Computed values

ordered Cd0.5Hg0.5S0.5Se0.5 (P3m1) by GGA-PBE (remark: without LO-TO splitting) => maximum zone-center phonon frequency (no LO-TO splitting) 232 cm-1
Fe3NiB4 (Pm), (010) biaxial strain, ε = +0.8% by GGA-PBE => total magnetic moment per atom 0.3 μB/atom
ordered In0.5Ga0.5AlO3 (Cm), uniaxial [100] strain of -1% by MACE-MPA-0 (machine-learned potential) => strain-induced change in total energy 0.532 meV/atom, uniaxial tensile stress (negative in compression) -1.514 GPa
B2 CoFe (Pm-3m), uniaxial [110] strain of -2% by CHGNet 0.3.0 (machine-learned potential) (remark: without LO-TO splitting) => maximum zone-center phonon frequency (no LO-TO splitting) 194 cm-1
double perovskite Cs2AgSbBr6 (Fm-3m) by r²SCAN => conduction-band effective mass 0.28 m_0
CrSb2 (Pnn2) by WC => total magnetic moment per atom 0.0 μB/atom [expt.: CrSb2 (I4/mcm): saturation moment per atom = 0.4 μB (saturation moment)]
SrHfI2 (P-3m1) by GGA-PBE => computed band gap 0.0 eV
ordered Hf0.25Zr0.75S2 (R-3m) by GGA-PBE => formation enthalpy -1.4 eV atom⁻¹
NaMoO2 (R-3m), (0001) biaxial strain, ε_∥ = +2.4%, ε_⊥ = 0 by WC => DOS within ~0.2 eV of E_F 0.302 states/eV per atom, average band velocity magnitude at E_F 5.944 10⁵ m/s
monoclinic HfO2, at p = 7.5 GPa by GGA-PBEsol (remark: doubtful) => hole eff. mass (directional harmonic avg.) 1.475 m_0
Zn5SeTe4 (Imm2) by r²SCAN => a 4.264 Å, b-axis length 21.32 Å, unit-cell parameter c 6.011 Å, crystal density 5.569 g/cc, mean nearest-neighbour distance 2.573 Å
HfGe2SiO8 (P3), (0001) biaxial strain, ε = -1.2% by HSE06@PBE => computed smallest valence-to-conduction band gap at the same k-point 5.505 eV
ScGaP2O8 (P-4), (001) biaxial strain, ε_∥ = +2%, ε_⊥ = 0 by GGA-PBE => conduction-band effective mass 0.71 m_0
BaSrNb2O6 (P4/mmm) by r²SCAN => cell volume per atom 13 A^3/atom
zinc-blende InAs (F-43m), -1.5% uniaxial strain along [111] by LDA => strain-induced change in total energy 1.837 meV/atom, uniaxial tensile stress (negative in compression) -1.368 GPa
ordered Ta0.4Nb0.6N (P-6m2) by GGA-PBE => elastic modulus C44 222.1 GPa, ν_H 0.217, speed of sound (longitudinal, polycrystalline) 7.604 km/s, polycrystalline transverse sound velocity 4.573 km/s, elastic Debye temperature θ_D 678.3 K